DFT results

cubic gallium(III) arsenide(110) slab, 16.1-Å-thick slab by HSEsol -> calculated VBM–CBM gap 1.50 eV [experimental value: bulk GaAs (F-43m): band gap 1.42 eV (300 K, bulk)]
rutile osmium(IV) oxide(100) slab, 6.7-Å-thick slab by PBEsol -> calculated VBM–CBM gap 0.00 eV
HfZrSe$_2$S$_2$, ultrathin sheet by HSE06 -> calculated VBM–CBM gap 1.16 eV
wurtzite GaP [P63mc], (10-10) surface, 6.7 Å film by WC -> calculated VBM–CBM gap 1.52 eV [experimental value: GaP (P63mc): band gap 2.19 eV (nanostructure, film, 10 K, photoluminescence excitation)]
platinum(IV) selenide, ultrathin sheet by HSE06@PBE -> calculated VBM–CBM gap 1.91 eV
SnSiO$_4$(010) slab [No. 65], 9.6-Å-thick slab by PW91 -> calculated VBM–CBM gap 1.41 eV
cesium monoxide [No. 58] by HSEsol -> calculated VBM–CBM gap 2.05 eV [experimental value: Cs2O (R-3m): band gap 2.0 eV (approximate)]
Pb$_4$HfZr$_3$S$_{12}$ [No. 6] by WC -> calculated VBM–CBM gap 0.93 eV
MgCdZnO$_3$ [No. 156] by r²SCAN+D4 -> calculated VBM–CBM gap 1.68 eV
ZrSi2N4 [Fd-3m] by PBEsol -> calculated VBM–CBM gap 3.02 eV
KNaAlGaTe4 [I222] by PBEsol -> calculated VBM–CBM gap 0.80 eV
In2O3 [C2/c], (001) surface, 10.6 Å film by LDA -> calculated VBM–CBM gap 1.31 eV [experimental value: bulk In2O3 (cubic, Ia-3): band gap 2.8 eV]
Li2GaAlO4 [C2/m], (010) surface, 7.2 Å film by LDA -> calculated VBM–CBM gap 2.49 eV
Ga$_2$AlAs$_3$ [No. 9] by HSE06@PBE -> calculated VBM–CBM gap 1.68 eV
SiSSe [No. 1] by revPBE -> calculated VBM–CBM gap 2.65 eV
alpha-lithium metaaluminate(11$\bar{2}$0) slab [No. 166], 8.4-Å-thick slab by HSE06@PBE -> calculated VBM–CBM gap 5.18 eV
GeSi$_2$N$_4$ [No. 11] by GFN1-xTB (tight binding) -> calculated VBM–CBM gap 3.69 eV
Cs$_2$NF, (100)-oriented film, ≈7-Å-thick layer with the outermost Cs substituted by K, indices in the ordered crystal's lattice basis by r2SCAN -> calculated VBM–CBM gap 0.00 eV
ThPdSn [No. 216] by HSE06 -> calculated VBM–CBM gap 0.55 eV
MoSeTe [R3m], sheet, 1 layer by optB86b-vdW -> calculated VBM–CBM gap 1.29 eV
monoclinic caustic soda [No. 11] by PBE+D4 -> calculated VBM–CBM gap 3.08 eV
silicon dioxide [No. 182] by WC -> calculated VBM–CBM gap 5.61 eV [experimental value: SiO2 (quartz, P3121): band gap 9.0 eV (approximate)]
Ni, (0001) film, about 10 Å thick by r2SCAN -> calculated VBM–CBM gap 0.00 eV
RhSn(001) slab [No. 198], 5.1-Å-thick slab by r2SCAN -> calculated VBM–CBM gap 0.00 eV
Sn$_3$SSe$_5$ [No. 8], ultrathin sheet, layer count 4 by LDA -> calculated VBM–CBM gap 0.61 eV [experimental value: bulk Sn3SSe5 (alloy, P-3m1): optical gap 1.41 eV (300 K, piezoreflectance)]
NaLiVBiO$_6$ [No. 146] by revPBE -> calculated VBM–CBM gap 1.11 eV
hafnium orthosilicate(010) slab [No. 65], 6.6-Å-thick slab by HSE06@PBE -> calculated VBM–CBM gap 4.07 eV [experimental value: bulk HfSiO4 (amorphous): band gap 6.0 eV]
cadmium(II) oxide(001) slab [No. 225], 7.1-Å-thick slab by HSE06 -> calculated VBM–CBM gap 1.05 eV [experimental value: bulk CdO (Fm-3m): optical gap 2.2 eV]
2H-tin(IV) sulfide, ultrathin sheet, layer count 4 by r²SCAN+D3(BJ) -> calculated VBM–CBM gap 1.74 eV [experimental value: SnS2 (P-3m1): band gap 2.27 eV (monolayer)]
GaBSb$_2$ [No. 160] by LDA -> calculated VBM–CBM gap 0.00 eV
diamond cubic elemental silicon by HSE06 -> calculated VBM–CBM gap 1.14 eV [experimental value: band gap 1.12 eV (adamantine, 300 K)]
In$_2$AlAs$_2$Sb(010) slab [No. 44], 8.6-Å-thick slab by HSE06 -> calculated VBM–CBM gap 1.32 eV